Computed values

With PBEsol, we obtain for the Br₅Fr₄Rb(010) surface in Immm (10.9 Å film) a calculated minimum direct band gap of 3.938 eV.
Calculations on the (100) surface of Na4GaI5 in C2/m (13.1 Å film) with HISS yield a calculated minimum direct band gap of 3.928 eV.
With HSEsol, we obtain for the F₂O₃Sr₄(010) surface in C2/m (7.2 Å film) a calculated minimum direct band gap of 3.110 eV.
With HSE06, we obtain for ordered Mg₀.₅Hg₀.₅S in Pmc2₁ a calculated minimum direct band gap of 2.221 eV.
With HSE06, we obtain for the NaS₂Sc(112̄0) surface in R3̄m (7.4 Å film) a calculated minimum direct band gap of 3.183 eV.
Calculations on the BaSe₂Zn(101) surface in P4₂/m (12.8 Å film) with HSE06 yield a calculated minimum direct band gap of 2.979 eV.
Calculations on the (100) surface of alpha-V2O5 in Pmmn (7.1 Å film) with LDA yield a calculated minimum direct band gap of 2.099 eV. Experimentally, bulk V2O5 (Pmmn) has a smallest direct gap of 2.3 eV (powder, diffuse reflectance).
With GW (G0W0 from r2SCAN), we obtain for the (10-10) surface of Sr2NH in R-3m (5.4 Å film) a calculated minimum direct band gap of 0.895 eV.
With HSE06, we obtain for the Cl₆Cs₂HgPd(100) surface in I4/mmm (3.7 Å film) a calculated minimum direct band gap of 2.953 eV.
With GW (G0W0 from r2SCAN), we obtain for Ca2PbBr6 in P-31m a calculated minimum direct band gap of 5.426 eV.
With HSE06, we obtain for the CdSe₃Zn₂(101̄0) surface in P31m (18.4 Å film) a calculated minimum direct band gap of 2.308 eV.
Calculations on the HgS₂Sn(112̄0) surface in P3̄m1 (5.4 Å film) with HSE06 yield a calculated minimum direct band gap of 1.526 eV.
With PBEsol, we obtain for a (010)-oriented film of Ag₂AlF₅ (about 14 Å thick (on the ordered crystal's own axes)) a calculated minimum direct band gap of 0.915 eV.
With TASK, we obtain for MgS in P42/mnm a calculated minimum direct band gap of 6.011 eV.
Calculations on the (010) surface of CaP4 in P21/c (12.9 Å film) with HSE06 yield a calculated minimum direct band gap of 1.540 eV.
Calculations on MgPb₂S₅Sn₂ in R3m with HSE06 yield a calculated minimum direct band gap of 0.579 eV.
Calculations on the CSc₂Sn₂Y₂(001) surface in I4/mmm (15.5 Å film) with mTASK yield a calculated minimum direct band gap of 0.163 eV.
Calculations on the ordered K₀.₅Na₀.₅HgBr₃(112̄0) surface in R3̄ (10.7 Å film) with HSE12+SOC yield a calculated minimum direct band gap of 4.004 eV.
Calculations on the Cd₂HgTe₃(100) surface in Pmn2₁ (6.9 Å film) with optB88-vdW yield a calculated minimum direct band gap of 1.317 eV.
With PBEsol, we obtain for the ordered In₀.₆Al₀.₄P₀.₈As₀.₂(010) surface in Imm2 (8.1 Å film) a calculated minimum direct band gap of 1.363 eV.
With HSE06, we obtain for a (100)-oriented film of AsPSr₂Zn (about 14 Å thick (on the ordered crystal's own axes)) a calculated minimum direct band gap of 1.126 eV.
With HSE06, we obtain for the CaO₈V₂Zr(100) surface in I4̄m2 (3.5 Å film) a calculated minimum direct band gap of 4.431 eV.
Calculations on the (11-20) surface of CsGeSbBr6 in P312 (10.8 Å film) with HSE06 yield a calculated minimum direct band gap of 3.190 eV.
Calculations on the Pb₃S₂Sn₂Te₃(010) surface in Cm (8.7 Å film) with TASK yield a calculated minimum direct band gap of 1.613 eV.